crystal  symmetry  functional  remark  formation energy [eV/atom]  experiment
Na$_2$Li$_2$TaNb$_3$O$_{12}$  R3, No. 146  GGA-PBE  doubtful: it includes the strain energy of another functional's geometry  -2.57  -
Al5P3As2  Imm2  r²SCAN  -  -0.70  -
TaNbN  P4/nmm, No. 129  PBE+rVV10L  doubtful: it includes the strain energy of another functional's geometry  -0.77  -
NaNbSe$_2$  P6$_3$/mmc, No. 194  PET-OMAD-S+D3(BJ) (machine-learned potential)  -  -1.06  -
TiAlN$_2$  P3m1, No. 156  LDA  doubtful: it includes the strain energy of another functional's geometry  -1.63  -
CaHCl  P6$_3$/mmc, No. 194  PBE+D3(BJ)  doubtful: it includes the strain energy of another functional's geometry  -1.57  CaHCl (P4/nmm): formation enthalpy -504.2 kJ/mol (at 298 K)
PtNiGe$_2$  P2$_1$/m, No. 11  SevenNet-0 (machine-learned potential)  -  -0.42  -
HfZr$_3$Si$_4$S$_4$  I4mm, No. 107  GGA-PBE  -  -1.20  -
ZrPbH$_3$  Cmcm, No. 63  GGA-PBEsol  doubtful: it includes the strain energy of another functional's geometry  -0.17  -
Pt$_3$PdSi$_2$  C222, No. 21  PET-OMat-S (machine-learned potential)  -  -0.70  -
CdI2-type NiTe$_2$  -  PET-OMat-S (machine-learned potential)  -  -0.24  formation enthalpy -21 kcal/mol (298 K)
TaReS$_2$Te$_2$  Imm2, No. 44  MACE-MPA-0 (machine-learned potential)  -  -0.57  -
4H-SnS$_2$  P6$_3$mc, No. 186  PBE+D3(BJ)  -  -0.53  SnS2 (P-3m1): formation enthalpy -167.4 kJ/mol (298 K)
Fe$_2$Pt$_8$CoNi$_5$  I$\bar{4}$2m, No. 121  GGA-PBE  -  -0.12  -
Ge$_2$SSe  Pmn2$_1$, No. 31  r²SCAN  doubtful: it includes the strain energy of another functional's geometry  -0.23  -
TlPbBr$_3$  Pnma, No. 62  GGA-PBE  -  -1.01  -